Computed values

## Sn₂Pb₄S₅Se [Pm], P incorporated on the S sublattice (site 1 of 5), sublattice concentration 1/20
DFT-HSE06 results
calculated maximum bandgap in the neighbourhood of the Fermi energy: 0.348 eV
calculated HOMO-LUMO gap: 0.000 eV

## PdRh₂Ru(112̄0) [R3̄m], 4.0 Å slab
DFT-r2SCAN results
surface energy per unit area: 2.47 J/m2

## L12 Rh₃Ti, Au incorporated on the Rh sublattice, sublattice concentration 1/24
DFT-r2SCAN results
cell parameter a: 3.829 Å
average distance from the dopant site to its 12 nearest neighbors: 2.746 Å
lattice volume change on a per-atom basis: 0.693 %

## cubic RuSrO₃ [Pm3̄m]
PET-OMat-S (machine-learned potential) results
atomic volume: 12.5 Å^3/atom
expt.: RuSrO3 (Pnma): volume = 12.08 Å³/atom (diffraction)

## Au₁₁CuSi₂ [Immm], middle one of the dopant pairs
r²SCAN+SOC results
average DOS within approximately ±0.4 eV of the Fermi level: 0.306 states/eV per atom

## Al₂Ca₂Se₅ [P3̄m1], neutral Ca vacancy, vs. pure elements, 36 atoms/cell
optB88-vdW results
remark: doubtful: it includes the strain energy of another functional's geometry
ΔEf: 5.90 eV

## Y6CuSe3S2 [C2/m], N substituting for S, 1 in 8
DFT-r2SCAN results
substitution energy: 1.69 eV

## Pt₃PdTe₇Se [P1]
DFT-r2SCAN results
atomic volume: 23.9 Å^3/atom

## PdCoSi(100) [P4/nmm], 10.5 Å slab
BEEF-vdW results
average DOS within approximately ±0.2 eV of the Fermi level: 0.794 states/eV per atom
spin polarisation near the Fermi level: -33.56 %
largest local spin magnetic moment μ_spin: 0.991 μB

## Cu₄RhSc [F4̄3m], Lu incorporated on the Sc sublattice, sublattice concentration 1/4
DFT-HSE06 results
substitution energy: -0.03 eV

## wurtzite BP, neutral B vacancy, periodic cell with 36 atoms
DFT-PBEsol results
remark: doubtful
net μ_spin per cell: 0.259 μB
largest local spin magnetic moment μ_spin: 0.043 μB

## Rh₂Zr, (100) slab, roughly 11 Å in thickness, outermost Rh sites occupied by Pt
BEEF-vdW results
E_vac − EF: 4.29 eV

## Ti₂NbBa₃O₉ [P3̄m1], neutral Nb on the Ti site, periodic cell with 30 atoms
MS-PBEl results
average DOS within approximately ±0.4 eV of the Fermi level: 0.219 states/eV per atom

## PtCuSrGe₂(100) [I4̄m2], 10.7 Å slab
DFT-HSE06 results
calculated Eg: 0.00 eV

## Pd₃V₂ [P2₁/m]
HISS results
average DOS within approximately ±0.4 eV of the Fermi level: 0.790 states/eV per atom

## delafossite CuAlO2 [R-3m], W substituting for Al, 1 in 13
vdW-DF2 results
net μ_spin per cell: 3 μB
largest local spin magnetic moment μ_spin: 2.132 μB